First-principles data

According to r2SCAN, a (010)-oriented ordered Sc0.5In0.5N surface (C2/m) (t_film = 6.5 Å) has an ionization energy of 4.45 eV.
According to HSE06@PBE, a 2D slab of Sb2SeTe2 (R3m) (2-layer slab) (remark: doubtful) has an ionization energy of 4.50 eV.
According to PBE, a (11-20)-oriented ordered Cs0.5Na0.5F surface (R-3m) (t_film = 3.8 Å) has an ionization energy of 5.68 eV.
According to WC, a (001)-oriented SnBa2O4 surface (I4/mmm) (t_film = 13.4 Å) has an ionization energy of 3.44 eV.
At the PBEsol level, a (0001)-oriented InGaO3 surface (R-3) (t_film = 18.8 Å) shows an ionization energy of 6.23 eV.
At the PBE level, a (101)-oriented SnHfO4 surface (I41/amd) (t_film = 9.7 Å) shows an ionization energy of 6.37 eV.
According to r2SCAN, a (010)-oriented ordered Zr0.5Hf0.5O2 surface (Pmmn) (t_film = 7.1 Å) has an ionization energy of 6.14 eV.
At the optB88-vdW level, a (11-20)-oriented ZrSiC2 surface (P63mc) (t_film = 6.6 Å) shows an ionization energy of 3.43 eV.
At the PBEsol level, the (010) surface of InGaAl2P4 (Cm) (6.0 Å film) shows an ionization energy of 5.43 eV.
According to MS2, a (110)-oriented AlAs surface (t_film = 6.0 Å) has an ionization energy of 5.58 eV. When AlAs (F-43m) is measured, the ionisation energy is 6 eV.
According to r²SCAN+D3(BJ), a (0001)-oriented Mg2YbSb2 surface (P-3m1) (t_film = 22.2 Å) (remark: 4f levels left out) has an ionization energy of 3.90 eV.
At the PBEsol level, a 2D slab of Zr2HfSe6 shows an ionization energy of 5.51 eV.
According to AM05, a (11-20)-oriented Al3P2As surface (P3m1) (t_film = 3.9 Å) has an ionization energy of 5.71 eV.
At the PBEsol level, a (110)-oriented half-Heusler BiCoZr surface (t_film = 4.4 Å) shows an ionization energy of 3.96 eV.
According to PBE, a (11-20)-oriented ordered AlP0.5As0.5 surface (R3m) (t_film = 7.9 Å) has an ionization energy of 5.60 eV.
According to PBE0@PBE, a (110)-oriented Si2N2O surface (Cmc21) (t_film = 14.1 Å) has an ionization energy of 8.11 eV.
According to LDA, a (110)-oriented cubic CdS surface (F-43m) (t_film = 8.4 Å) has an ionization energy of 6.23 eV. Experiment gives CdS (phase not stated) an ionisation energy of 6.7 eV (single crystal, (110) face, 1x1 surface).
According to PBEsol, a (010)-oriented Ga2AsN surface (Cm) (t_film = 16.0 Å) has an ionization energy of 5.16 eV.
According to r²SCAN+D4, a 2D slab of ordered Bi2Se0.5S2.5 (Pm) (3-layer slab) (remark: doubtful) has an ionization energy of 5.89 eV.
According to r2SCAN, the (110) surface of zinc-blende GaAs (F-43m) (10.1 Å film) has an ionization energy of 5.17 eV. Measurements on it find an ionisation energy of 5.47 eV ((110) face).
At the r2SCAN level, a thin (010)-oriented layer of InSc2Y3N6 (~7 Å thick ({110} of the parent tetragonal lattice), outermost Y replaced by La) shows an ionization energy of 2.06 eV.
At the HSE06@PBE level, a sheet of Ga2SeS (P3m1) (3 layers) (remark: doubtful) shows an ionization energy of 6.29 eV.
At the HSE06@PBE level, the (100) surface of β-Ga2O3 (C2/m) (11.9 Å film) shows an ionization energy of 8.33 eV.
According to HSE06@PBE, a (10-11)-oriented In2S3 surface (R-3c) (t_film = 11.0 Å) has an ionization energy of 7.05 eV.
According to revPBE, the (100) surface of SrCu2O3 (Cmmm) (8.0 Å film) has an ionization energy of 4.14 eV.
At the SCAN level, a (11-20)-oriented CuPt-ordered In0.5Ga0.5As surface (t_film = 8.3 Å) shows an ionization energy of 5.13 eV.
According to r2SCAN, a (001)-oriented Cs2Se surface (Pnma) (t_film = 5.3 Å) has an ionization energy of 2.26 eV.
At the HSE06@PBE level, a (010)-oriented Ga3PAs2 surface (Imm2) (t_film = 5.9 Å) shows an ionization energy of 5.55 eV.
According to PBEsol, the (010) surface of Ge2N2O (Cmc21) (5.8 Å film) has an ionization energy of 6.44 eV.
According to PBE, a (110)-oriented zircon-type VLuO4 surface (t_film = 5.0 Å) has an ionization energy of 7.60 eV.
According to PBEsol, a (110)-oriented ordered Mg0.5Cd0.5Se surface (I-42d) (t_film = 8.5 Å) has an ionization energy of 6.06 eV.
At the PBE+D4 level, a (010)-oriented ordered Ga0.6Al0.4P surface (Cm) (t_film = 3.8 Å) shows an ionization energy of 5.79 eV.